Q: What does hybrid DFT (HSE06) give for orthorhombic ruthenium ditelluride?
A: The ω_max(Γ) in HSE06 without LO-TO splitting is 253 cm-1, the integrated molar absorption coefficient of the strongest IR line at the HSE06 level is 289 km/mol per formula unit, the summed intensity of all IR-active modes per unit volume with the HSE06 hybrid functional is 13.10 km/mol per Å³, the fraction of the total IR intensity in the strongest line (HSE06) is 33 % and the HSE06 frequency of the most intense IR mode is 253 cm-1.
In the lab, RuTe2 (Pa-3) shows a highest zone-centre phonon of 247 cm⁻¹ (single crystal, 80 K, far-infrared reflectance peak).